DFT results

Q: What does PBEsol give for Nb3Sc (P2/m)?
A: The a is 2.845 angstrom, the b is 4.653 angstrom, the unit-cell parameter c is 5.618 angstrom, the density ρ is 7.323 g cm⁻³, the mean NN distance is 2.812 angstrom and the interaxial angle β in the conventional cell is 99.33 degrees.

Task: estimate the PBEsol result for BaCa2F6 (P-3m1) ((0001) plane strained biaxially by +1.6%).
Answer: a 4.107 angstrom, unit-cell parameter c 19.33 angstrom, density ρ 3.898 g cm⁻³, mean NN distance 2.366 angstrom, minimum first-shell distance around F 2.266 angstrom and distance from F to its farthest first-shell neighbor 3.155 angstrom

Q: What does PBEsol give for forsterite (Mg2O4Si) (at a pressure of 3 GPa)?
A: The a is 10.09 angstrom, the b is 5.933 angstrom, the unit-cell parameter c is 4.739 angstrom, the density ρ is 3.293 g cm⁻³, the mean NN distance is 1.755 angstrom and the minimum first-shell distance around Mg is 2.026 angstrom.
Experimentally, Mg2O4Si (Pnma) has a = 10.18, b = 5.976, c = 4.746 Å (77 K, diffraction, on the paper's own axes). Experimentally, Mg2O4Si (forsterite, Pnma) at ambient pressure has a density of 3.214 g/cm³ (at STP).

Task: estimate the PBEsol result for MoNbS8Ti2 (C2/m) ((100) plane strained biaxially by -1%).
Answer: a 11.46 angstrom, b 6.805 angstrom, unit-cell parameter c 6.562 angstrom, density ρ 4.198 g cm⁻³, mean NN distance 2.407 angstrom and minimum first-shell distance around Nb 2.437 angstrom

Q: What does PBEsol give for Bi3Mn2Sr2Zn (I4mm)?
A: The a is 4.501 angstrom, the unit-cell parameter c is 21.66 angstrom, the density ρ is 7.398 g cm⁻³ and the mean NN distance is 2.928 angstrom.

Task: estimate the PBEsol result for BFe (Pnma).
Answer: a 5.317 angstrom, b 2.940 angstrom, unit-cell parameter c 3.958 angstrom, density ρ 7.157 g cm⁻³, mean NN distance 1.955 angstrom and minimum first-shell distance around Fe 2.117 angstrom
Measurements on it find a = 5.493 Å (polycrystal, XRD, on the paper's own axes) and a density of 6.75 g/cm³.

Task: estimate the PBEsol result for Ge2HfO8Zr (I-4).
Answer: a 4.856 angstrom, unit-cell parameter c 10.49 angstrom, density ρ 7.294 g cm⁻³ and mean NN distance 1.838 angstrom

Q: What does PBE give for AlO3Sc (R32)?
A: The a is 5.111 angstrom, the unit-cell parameter c is 13.71 angstrom, the density ρ is 3.852 g cm⁻³ and the mean NN distance is 1.972 angstrom.
Experimentally, AlO3Sc (perovskite, Pnma) has a density of 4.28 g/cm³.

Task: estimate the PBEsol result for Pb2SSe (P4/nmm).
Answer: a 4.248 angstrom, unit-cell parameter c 12.00 angstrom, density ρ 8.057 g cm⁻³ and mean NN distance 2.953 angstrom

Task: estimate the PBEsol result for YGaAl2N4 (P-42m).
Answer: a 4.601 angstrom, unit-cell parameter c 4.679 angstrom, density ρ 4.505 g cm⁻³, mean NN distance 1.970 angstrom, minimum first-shell distance around Al 1.932 angstrom and distance from Al to its farthest first-shell neighbor 1.932 angstrom

Q: What does LDA give for GeNi2SiTi2 (Pmn21)?
A: The a is 3.634 angstrom, the b is 6.096 angstrom, the unit-cell parameter c is 6.952 angstrom, the density ρ is 6.767 g cm⁻³ and the mean NN distance is 2.376 angstrom.

Task: estimate the PBE result for a 2D form of MoReSe4.
Answer: a 3.250 angstrom, b 5.788 angstrom, mean NN distance 2.526 angstrom and vertical distance between the top and bottom atoms 3.577 angstrom

Q: What does PBE give for orthorhombic perovskite BaO3Ti ((100) plane strained biaxially by +1.2%)?
A: The a is 3.944 angstrom, the b is 5.868 angstrom, the unit-cell parameter c is 5.921 angstrom, the density ρ is 5.652 g cm⁻³, the mean NN distance is 2.058 angstrom and the minimum first-shell distance around Ti is 1.838 angstrom.
Experimentally, BaO3Ti (Amm2) has a = 3.99, b = 5.669, c = 5.682 Å (diffraction, on the paper's own axes). Experimentally, unstrained BaO3Ti (P4mm) has a density of 6.017 g/cm³.

Q: What does PBE give for Co2IrNi (P3m1)?
A: The a is 2.617 angstrom, the unit-cell parameter c is 8.182 angstrom, the density ρ is 12.62 g cm⁻³ and the mean NN distance is 2.495 angstrom.

Q: What does r2SCAN give for rhombohedral BiFeO3 (R3c) (remark: not the ground state)?
A: The a is 5.598 angstrom, the unit-cell parameter c is 13.98 angstrom, the density ρ is 8.215 g cm⁻³, the mean NN distance is 2.011 angstrom, the minimum first-shell distance around Fe is 1.944 angstrom and the distance from Fe to its farthest first-shell neighbor is 2.170 angstrom.
When BiFeO3 (R3c) is measured, a = 5.56, c = 13.75 Å (rhombohedral perovskite, 298 K, X-ray diffraction) and the density is 8.33 g/cm³ (rhombohedral R3c, powder, X-ray density, XRD Rietveld).

Q: What does rev-vdW-DF2 give for Ge3O8Pb5 (Cm) (at a pressure of 1 GPa)?
A: The a is 5.014 angstrom, the b is 4.875 angstrom, the unit-cell parameter c is 22.03 angstrom, the density ρ is 8.522 g cm⁻³, the mean NN distance is 2.063 angstrom and the ⟨d⟩ from the Pb site to its 4 NNs is 2.434 angstrom.